Simulation summary

1. SnGeS₂ (Pmc2₁, orthorhombic): DFT-HSE06 calculated smallest direct gap 1.934 eV
2. GaB₃N₂P₂ (Pmm2, orthorhombic): HSE06@PBE calculated smallest direct gap 1.226 eV
3. K2AgGaCl6 (Fm-3m), -0.5% biaxial strain in the (111) plane: HSE06@PBE calculated smallest direct gap 2.041 eV
4. SrZn₂As₂ (P3̄m1, trigonal): HSE06@PBE calculated smallest direct gap 0.903 eV
5. B₃Sb₂As (Imm2, orthorhombic), +1.5% (001) biaxial strain: HSE06+D3(BJ) calculated smallest direct gap 1.890 eV
6. HfGeO4 (P2/c): DFT (LDA) calculated smallest direct gap 3.548 eV
7. CuAu-ordered GaAlN₂: DFT-HSE06 calculated smallest direct gap 4.183 eV
8. KNaH₂ (P4/mmm, tetragonal), +3% [110]/[001] shear strain: DFT (LDA) calculated smallest direct gap 2.368 eV
9. rhombohedral BiAlO3 (R3c), +3.6% shear strain between [0001] and [1-100]: HSE06@PBE calculated smallest direct gap 3.996 eV
10. Zn₂HfSnO₆ (R3, rhombohedral): HSE06@PBE calculated smallest direct gap 4.307 eV
11. Cs2Se (P21/c): DFT-PBE calculated smallest direct gap 1.837 eV
12. K₂HCl (P4/mbm, tetragonal): HSE06@PBE calculated smallest direct gap 4.902 eV
13. NaCl (P63mc), on the lattice of AgCl: DFT-PBE calculated smallest direct gap 5.293 eV; vs observed: unstrained NaCl (NaCl type, Fm-3m): band gap = 8.5 eV
14. cubic perovskite SrHfO₃, at a pressure of 5 GPa: GW (G₀W₀@PBE) calculated smallest direct gap 5.772 eV; vs observed: SrHfO3 (Pnma): band gap = 6.1 eV (film, spectroscopic ellipsometry)
15. HfTiO₄ (I4̄m2, tetragonal), +0.5% (110) biaxial strain: SCAN calculated smallest direct gap 2.952 eV
16. CdZn₅O₆ (P3m1, trigonal), +1% (0001) biaxial strain: HSE06@PBE calculated smallest direct gap 1.730 eV